Calculated properties

[hybrid DFT (HSE06)] ZnTaVO6 (space group P1, #1), +3% biaxial strain in the (001) plane: theoretical energy band gap = 4.0 eV
[B1WC] TeO2 (space group P212121): theoretical energy band gap = 4.2 eV; vs measured: TeO2 (α, P41212): optical gap = 3.75 eV
[SOGGA] LiSnAs (space group R-3m, #166), -2% biaxial strain in the (10-10) plane: theoretical energy band gap = 0.0 eV
[PBEsol+D3(BJ)] SrZn2P2 (space group P-3m1), at 6 GPa: theoretical energy band gap = 0.6 eV; vs measured: SrZn2P2 (P-3m1): optical gap = 1.7 eV (an indirect gap, at an unstated temperature, from a diffuse-reflectance Tauc plot, on a powder)
[DSH] LiMgGaO3 (space group Imm2, #44), on the lattice of LiMgInO3: theoretical energy band gap = 5.3 eV
[DFT-PBEsol] Pt7Ni (space group Fm-3m, #225), -1% biaxial strain in the (001) plane: theoretical energy band gap = 0.0 eV
[DSH] gallium(III) phosphate (space group I-4, #82), +1% uniaxial strain along [110]: theoretical energy band gap = 9.9 eV; vs measured: unstrained GaPO4 (P3121): band gap = 7.1 eV
[HISS+SOC] CaRu2GeP (space group I4mm, #107): theoretical energy band gap = 0.0 eV
[DSH] Zn3S2Se (space group R3m, #160), +4.5% biaxial strain in the (0001) plane: theoretical energy band gap = 3.1 eV
[hybrid DFT (HSE06)] Ca4Cu3AuGa2 (space group Cm, #8), +2% biaxial strain in the (001) plane: theoretical energy band gap = 0.0 eV
[evGW0@PBEsol] KBiTe2 (space group R3m, #160), at 3 GPa: theoretical energy band gap = 1.8 eV
[vdW-DF-cx] Mg6ZnGa (space group I4/mmm, #139): theoretical energy band gap = 0.0 eV
[HISS] RbSeO4 (space group P-1, #2): theoretical energy band gap = 7.1 eV
[DD-PBE0] bismuth selenide iodide (space group P21/m, #11): theoretical energy band gap = 1.9 eV; vs measured: BiSeI (Pnma): band gap = 1.29 eV (powder, diffuse reflectance)
[rMS-RPBEl] CaTi2Ir2 (space group I4/mmm): theoretical energy band gap = 0.0 eV
[CAM-B3LYP] BeMg3Te4 (space group Cm): theoretical energy band gap = 5.9 eV
[hybrid DFT (HSE06)] AgAl2AsSe2 (space group I-4m2): theoretical energy band gap = 1.9 eV
[hybrid DFT (HSE06)] Sr2TiRuO6 (space group Fm-3m, #225) (remark: doubtful: the run may have ended in a false, metastable or unconverged electronic or spin state): theoretical energy band gap = 0.0 eV
[rVV10] ZrS2Br2 (space group C2/m, #12), +2% biaxial strain in the (001) plane: theoretical energy band gap = 1.3 eV
[SG4] MgCdTe2 (space group P-4m2), +2.4% biaxial strain in the (001) plane, other dimensions held: theoretical energy band gap = 1.3 eV
[hybrid DFT (HSE06)] Ca3Nb2O8 (space group C2/m, #12): theoretical energy band gap = 5.8 eV
[HSE06+D3(BJ)] Ge2AsPSe2 (space group P-1, #2): theoretical energy band gap = 1.0 eV
[r2SCAN+D3(BJ)] SnGeSe4 (space group C2/m, #12), +1.5% biaxial strain in the (100) plane, other dimensions held: theoretical energy band gap = 0.5 eV
[DD-r2SCANH] SiAsS (space group P-1, #2): theoretical energy band gap = 2.3 eV
[TASK] KLa2NbO6 (space group C2/m, #12), -2% biaxial strain in the (001) plane: theoretical energy band gap = 5.0 eV
[hybrid DFT (HSE06)] Ca3As2P (space group P-62m, #189), -1.5% uniaxial strain along [0001]: theoretical energy band gap = 0.6 eV
[HSE12s] BaCaCu4In2 (space group Pmm2): theoretical energy band gap = 0.0 eV
[DFT-PBEsol] Y2RuP (space group Amm2, #38): theoretical energy band gap = 0.0 eV
[r2SCAN+SOC] V2NiCu (space group P4/mmm): theoretical energy band gap = 0.0 eV
[hybrid DFT (HSE06)] BaCo2Sb2 (space group Fmmm, #69): theoretical energy band gap = 0.0 eV
[DFT (r2SCAN)] La2CoSn (space group R3m), +1.6% biaxial strain in the (11-20) plane, other dimensions held: theoretical energy band gap = 0.0 eV
[hybrid DFT (HSE06)] PdSiGe (space group Pmn21, #31): theoretical energy band gap = 0.0 eV